{"compound": "yttrium manganese iron oxide Y2MnFeO6", "space_group": "No. 14", "method": "r2SCAN+U and HSE06", "electronic permittivity": 5.00, "ionic permittivity": 17.4, "refractive index": 2.24, "birefringence": 0.069, "reflectance below the gap": 0.146, "electronic polarisability [Å³ per formula unit]": 15.4}
{"compound": "indium gallium fluoride In2GaF5", "space_group": "No. 15", "method": "r2SCAN and r2SCAN+rVV10", "electronic permittivity": 3.91, "ionic permittivity": 17.7, "refractive index": 1.98, "birefringence": 0.264, "reflectance below the gap": 0.108, "electronic polarisability [Å³ per formula unit]": 15.6}
{"compound": "HgZnS2", "space_group": "I-42d", "method": "r²SCAN", "electronic permittivity": 7.03, "ionic permittivity": 7.59, "refractive index": 2.65, "birefringence": 0.042, "reflectance below the gap": 0.205, "electronic polarisability [Å³ per formula unit]": 14.3}
{"compound": "La3CuSnSe7", "space_group": "P63", "method": "HSE06", "electronic permittivity": 7.62, "refractive index": 2.76, "birefringence": 0.026, "reflectance below the gap": 0.219, "electronic polarisability [Å³ per formula unit]": 51.6}
{"compound": "potassium iron fluoride K3FeF6", "space_group": "No. 225", "observed": "K3FeF6 (phase not stated): refractive index = 1.416 (at 589 nm)", "method": "HSE06", "electronic permittivity": 1.99, "refractive index": 1.41, "birefringence": 0.000, "reflectance below the gap": 0.029, "electronic polarisability [Å³ per formula unit]": 10.1}
{"compound": "lanthanum chromium tungsten oxide LaCrWO6", "space_group": "No. 163", "method": "HSE06", "electronic permittivity": 4.33, "refractive index": 2.08, "birefringence": 0.170, "reflectance below the gap": 0.123, "electronic polarisability [Å³ per formula unit]": 15.0}
{"compound": "barium zinc fluoride Ba2Zn7F18", "space_group": "No. 2", "method": "r²SCAN", "electronic permittivity": 2.44, "ionic permittivity": 7.11, "refractive index": 1.56, "birefringence": 0.016, "reflectance below the gap": 0.048, "electronic polarisability [Å³ per formula unit]": 26.4}
{"compound": "Cs2MnV2O6Br2", "space_group": "Cmm2", "method": "HSE06", "electronic permittivity": 3.20, "refractive index": 1.79, "birefringence": 0.085, "reflectance below the gap": 0.080, "electronic polarisability [Å³ per formula unit]": 29.2}
{"compound": "Ba2SeS6", "space_group": "No. 2", "method": "HSE06", "electronic permittivity": 5.06, "refractive index": 2.25, "birefringence": 0.386, "reflectance below the gap": 0.148, "electronic polarisability [Å³ per formula unit]": 34.0}
{"compound": "CuB2O4", "space_group": "I-42d", "observed": "refractive index = 1.75 (at 589 nm), size of the birefringence = 0.0031 (at 800 nm, 293 K, static birefringence at the 1.55 eV probe energy)", "method": "r2SCAN and HSE06", "electronic permittivity": 3.15, "ionic permittivity": 2.72, "refractive index": 1.77, "birefringence": 0.023, "reflectance below the gap": 0.078, "electronic polarisability [Å³ per formula unit]": 6.16}
{"compound": "Zn4B6O12S", "space_group": "No. 217", "method": "HSE06", "electronic permittivity": 3.15, "refractive index": 1.77, "birefringence": 0.000, "reflectance below the gap": 0.078, "electronic polarisability [Å³ per formula unit]": 22.1}
{"compound": "YCrWO6", "space_group": "Pna21", "method": "r2SCAN+U and HSE06", "electronic permittivity": 4.77, "ionic permittivity": 12.6, "refractive index": 2.19, "birefringence": 0.093, "reflectance below the gap": 0.138, "electronic polarisability [Å³ per formula unit]": 13.7}